DFT results

Crystal & Space group & Case & Theory & Remark & Result & experiment \\
\hline
cubic barium titanium oxide & - & - & M08-SO & - & median photon energy hν for optical transitions 11.93 eV & - \\
α-GaAgO2 & R-3m & - & DFT-LDA & doubtful: it includes the strain energy of another functional's geometry & formation energy per atom -1.50 eV per atom & - \\
KLaZrSnO6 & P-42c & - & DFT (PBEsol) & - & electron effective mass m* 0.54 m_0 & - \\
Ir1 Ni5 & P-62m & +0.75% biaxial strain in the (0001) plane & DFT (PBEsol) & - & density of states within about 0.2 eV of the Fermi energy 1.603 states/eV per atom; spin polarization ratio near the Fermi energy -56.04 %; largest local spin magnetic moment μ$_{spin}$ 0.706 μB; strain energy E$_{s}$ 1.657 meV atom⁻¹; average in-plane normal stress (+ tensile, − compressive) 3.202 GPa & - \\
Mn2 W1 Zn1 & P4/mmm & - & r2SCAN meta-GGA & doubtful & bulk elastic modulus 116 GPa & - \\
ordered CsZnSb$_{0.5}$P$_{0.5}$ & P-6m2 & on the lattice of Cs2Zn2AsP & AM05 & - & calculated E$_{gap}$ 0.00 eV & - \\
Br1 I1 Rb1 & Cm & on the lattice of CsIBr & HISS & doubtful & m$_{h}$* (harmonic average over directions) 0.363 m_0 & - \\
Fe1 Ni1 Rh2 Zr8 & P42$_{1}$2 & -1.5% biaxial strain in the (001) plane & r2SCAN meta-GGA & - & density of states within about 0.4 eV of the Fermi energy 1.035 states/eV per atom; strain energy E$_{s}$ 7.040 meV atom⁻¹; average in-plane normal stress (+ tensile, − compressive) -4.017 GPa & - \\
As1 Ge1 Mg1 Sb1 & Ama2 & C2 order with 58% unlike pairs & r2SCAN meta-GGA & - & calculated E$_{gap}$ 0.00 eV & - \\
Au1 Ir5 & P4/mmm & - & DFT (PBEsol) & - & elastic tensor component C$_{33}$ 456.1 GPa; elastic tensor component C$_{44}$ 154.1 GPa; Poisson's ratio ν$_{H}$ in the Hill approximation 0.294; polycrystalline P-wave velocity 4.947 km/s; transverse sound velocity v$_{t}$ of the polycrystalline aggregate 2.671 km/s; θ$_{D}$ from elastic constants 363.4 K & - \\
O6 Te1 Y2 & I-42m & - & MACE-MPA-0 (machine-learned potential) & without LO-TO splitting & highest optical phonon frequency at Γ 805 cm-1 & - \\
Al1 Sb1 Si1 & P3m1 & +1.5% biaxial strain in the (11-20) plane & DFT (PBEsol) & - & strain energy E$_{s}$ 4.434 meV atom⁻¹; average in-plane normal stress (+ tensile, − compressive) 1.848 GPa & - \\
Ga4Al3P6As & R3m & on the lattice of In4Al3P6As & r2SCAN meta-GGA & - & m$_{h}$* (harmonic average over directions) 0.264 m_0 & - \\
Nb1 Pd1 Si1 & Pnma & -1% biaxial strain in the (001) plane & PET-OMAD-S (machine-learned potential) & - & strain energy E$_{s}$ 2.909 meV atom⁻¹; average in-plane normal stress (+ tensile, − compressive) -3.178 GPa & - \\
Cu2 Mo2 O7 & P-1 & - & HSE06 hybrid DFT & - & bulk elastic modulus 64 GPa & - \\
Li2 O6 Se1 Si1 & R3 & - & MS2 & - & m$_{h}$* (harmonic average over directions) 2.921 m_0 & - \\
Hf1 K1 S2 & R-3m & - & r2SCAN meta-GGA & - & θ$_{D}$ from elastic constants 328.4 K & - \\
rubidium tantalate & Pm-3m & - & HSE06 hybrid DFT & - & electron effective mass m* 0.41 m_0 & - \\
Mn1 O6 Ra1 Te1 & P312 & at 2 GPa & SCAN & - & m$_{h}$* (harmonic average over directions) 2.504 m_0; largest local spin magnetic moment μ$_{spin}$ 2.710 μB & - \\
NaAlSiSe4 & I-4 & - & r2SCAN meta-GGA & - & volume per atom 26.3 Å3/atom & - \\
Ag2 Cu1 Sn2 & I4mm & - & vdW-DF3-opt1 & - & volume per atom 19.4 Å3/atom & - \\
As1 B5 P2 Sb2 & R3m & R3m order with 12% unlike pairs & PET-OMAD-S (machine-learned potential) & - & shear modulus (VRH average) 92.45 GPa; modulus of elasticity (Hill average) 223.9 GPa; elastic tensor component C$_{11}$ 260.4 GPa; elastic tensor component C$_{12}$ 65.99 GPa; elastic tensor component C$_{13}$ 53.86 GPa; elastic tensor component C$_{33}$ 293.7 GPa & - \\
Br1 Cl6 K1 & C2/m & +3% shear strain between [100] and [010] & DFT (PBEsol) & doubtful: it relaxed to a cell whose proportions differ from the given one's by over 8% & strain energy E$_{s}$ 0.274 meV atom⁻¹; shearing stress (τ) 0.101 GPa & - \\
silicon(IV) oxide & Cc & +0.75% biaxial strain in the (001) plane & SCAN+rVV10 & doubtful & m$_{h}$* (harmonic average over directions) 2.465 m_0 & - \\
ordered AlP$_{0.2}$As$_{0.8}$ & R-3m & - & MS-PBEl & doubtful: it includes the strain energy of another functional's geometry & formation energy per atom -0.25 eV per atom & - \\
thortveitite-type magnesium diarsenate & - & - & HSE06+BSE & - & lowest direct exciton binding energy 1.013 eV; lowest optically allowed excitonic transition energy 4.381 eV; strong optical absorption onset E$_{onset}$ at 10 μm⁻¹ 4.261 eV; reflectivity R(λ = 589 nm) 8.468 %; refractive index n (λ = 589 nm) 1.821 & - \\
Sr3TiFe2O9 & P4/mmm & +1.6% uniaxial strain along [110] & r2SCAN meta-GGA & - & volume per atom 11.6 Å3/atom & - \\
As1 Mo1 P1 Ta1 & Imm2 & -0.75% uniaxial strain along [100] & MS-B86bl & - & density of states within about 0.2 eV of the Fermi energy 0.377 states/eV per atom; Fermi-surface average of v$_{F}$ 4.852 10⁵ m/s & - \\
KHgN3O6 & R3 & - & r2SCAN meta-GGA & - & volume per atom 14.5 Å3/atom & - \\
Pd1 S6 Ta2 & C2/m & - & HSE06+D3(BJ) & doubtful & calculated E$_{gap}$ 0.24 eV & Pd1 S6 Ta2 (C2/m): band gap = 0.82 eV (nanostructure, 3 layers) \\
Cu2 Sn1 Te3 & Imm2 & - & HSE12s & - & volume per atom 29.2 Å3/atom & - \\
GaAl7P2As6 & Pm & +2% biaxial strain in the (100) plane, other dimensions held & GFN1-xTB (tight binding) & - & strain energy E$_{s}$ 7.890 meV atom⁻¹; average in-plane normal stress (+ tensile, − compressive) 2.767 GPa & - \\